Calculated properties

Zn2SnSiSb4 (I-4) | SCAN0 | volume: 28.8 Å^3/atom
HT-TiPtGe (Pnma), -0.75% biaxial strain in the (001) plane | mTASK (remark: doubtful: the average over energy may be far from the value at the Fermi level itself, and can even change the other way) | density of states N(E) averaged over approximately E$_F$ ± 0.4 eV: 0.302 states/eV per atom
CaCoNiSi2 (Imma) | SevenNet-0 (machine-learned potential) | polycrystalline shear modulus in the Voigt-Reuss-Hill approximation: 42.39 GPa | polycrystalline Young's modulus (Hill): 112.5 GPa | Γ-point frequency of the computational cell's topmost phonon branch: 357.1 1/cm | relative energy E$_{rel}$ (reference: I$\bar{4}$m2 ordering): -5.692 meV atom⁻¹ | Poisson's ratio (Voigt–Reuss–Hill average): 0.327 | longitudinal acoustic velocity (polycrystalline average): 5.937 km s⁻¹
Ni$_2$Au$_2$W (No. 12) | GGA-PBEsol | E$_f$: 0.12 eV/atom
Ni5Cu2Au2 (Immm), -2% biaxial strain in the (001) plane | GGA-PBEsol | first-shell Ni bond distance (max.): 2.754 angstrom | perpendicular strain ε$_⊥$ along the (001) normal: 2.230 %
ScPt2Cd (P4/mmm), on the lattice of ScPt2Zn | rMS-RPBEl | density of states N(E) averaged over approximately E$_F$ ± 0.2 eV: 0.256 states/eV per atom | average electron speed at the Fermi level: 7.897 10⁵ m/s
UAsTe (P4/nmm), +1.5% biaxial strain in the (001) plane | GGA-PBEsol (remark: without LO-TO splitting) | highest Γ-point phonon frequency: 191 1/cm
B2 TiPd (Pm-3m), at 5 GPa | r²SCAN | density of states N(E) averaged over approximately E$_F$ ± 0.2 eV: 1.432 states/eV per atom | average electron speed at the Fermi level: 3.771 10⁵ m/s
YNaRbCsCl$_6$ (No. 216), -2.4% biaxial strain in the (001) plane | GGA-PBEsol | crystal density: 3.136 g cm⁻³ | mean nearest-neighbour distance: 2.800 angstrom | shortest bond length from Rb to its first coordination sphere: 3.662 angstrom | first-shell Rb bond distance (max.): 3.727 angstrom | perpendicular strain ε$_⊥$ along the (001) normal: 1.093 %
Pb$_2$ZrCaO$_6$ (No. 216), on the lattice of CaTiPb2O6 | GGA-PBEsol | median of the optical transition energies: 6.432 eV
Zr5Al3 (I4/mcm), -2.25% uniaxial strain along [001], other dimensions held | GGA-PBEsol | strain energy: 6.141 meV atom⁻¹ | uniaxial stress σ (positive in tension): -4.371 GPa
CsRbCdNiF6 (F-43m), spins ferromagnetic | LDA (remark: doubtful: it includes the strain energy of another functional's geometry) | E$_f$: -2.42 eV/atom
RhTa$_4$Si (No. 97) | HSE | elastic stiffness constant C$_{33}$: 378.8 GPa | elastic stiffness constant C$_{44}$: 101.5 GPa | Poisson's ratio (Voigt–Reuss–Hill average): 0.328 | longitudinal acoustic velocity (polycrystalline average): 5.015 km s⁻¹ | transverse wave speed c$_T$ in a polycrystalline solid: 2.540 km s⁻¹ | Θ$_D$ (elastic): 332.7 K
CdRbK$_3$P$_2$ (No. 160) | AM05 | calculated energy gap: 0.87 eV
Ti2Ag (I4/mmm), +0.75% uniaxial strain along [100] | PBEsol+DMFT | max. long-lived d moment (PM state): 0.103 μ_B | largest equal-time local magnetic moment of any d shell: 1.679 μ_B | mass enhancement m*/m: 1.173
SiO$_2$ (silicon dioxide) (No. 1) | LC-ωPBE | calculated E$_g$^dir: 13.23 eV; vs experimental value: SiO2 (P42/mnm): optical gap 8.75 eV (single crystal, 290 K, optical absorption threshold)